Calculated properties

an optimally tuned hybrid with spin-orbit coupling run on CaZnO2 in Pmc21 finished: computed bandgap energy = 4.46 eV
r2SCAN+rVV10 run on Y2SnSb in Cmcm finished: calculated density = 6.10 g/cm3, formation energy ΔE_cp relative to the most competing phases = 14 meV per atom, cohesive energy (E_coh) = 4.87 eV atom⁻¹, total density of states (TDOS) at E_F = 0.35 per eV per atom
r²SCAN run on CaTi(BO3)2(01-12) slab in R-3 finished: γ_surf = 0.77 J m⁻²
PBEsol, with HSE06's band energies run on GaSnO3 in P-31m finished: μ(m*_DOS/m_0)^(3/2) for electrons = 29 cm² V⁻¹ s⁻¹, electron mobility along the c axis = 200 cm² V⁻¹ s⁻¹
AMSET without the carriers' screening of phonons (r2SCAN's bands fitted to HSE06's, with spin-orbit coupling) run on Ba2YInSe5 in Cmc21 finished: relative contribution of polar optical phonons to hole scattering in the pure crystal at 600 K = 99 %, p-type power factor anisotropy at 600 K (AMSET, best-axis peak over worst-axis value at the same doping) = 2.3, AMSET best-axis power factor S²σ at optimal hole doping at 600 K = 2.9 μW/(cm K²), electrical conductivity σ computed with AMSET for 10¹⁹ cm⁻³ hole doping at 600 K = 5 S/cm, hole mobility at p = 10¹⁹ cm⁻³ and 600 K (AMSET) = 3 cm² V⁻¹ s⁻¹
r²SCAN run on Li3Mg4Ni in P4/mmm finished: maximum local magnetic moment = 0.43 Bohr magnetons, magnetisation μ_0M = 0.03 T, absolute value of the spin polarization at E_F = 2 %, magnetic energy difference ΔE = E_other − E_FM (lowest-energy other order) = 11 meV per magnetic atom
r2SCAN+rVV10 run on Pd2SnBi in Pmmn, (101) surface finished: workfunction = 4.46 eV
r2SCAN+rVV10 run on germanium(IV) sulfide in P42/nmc finished: cell volume per atom = 22.2 Å³/atom; vs experiment: GeS2 (I-42d): volume 22.88 Å³/atom (diffraction)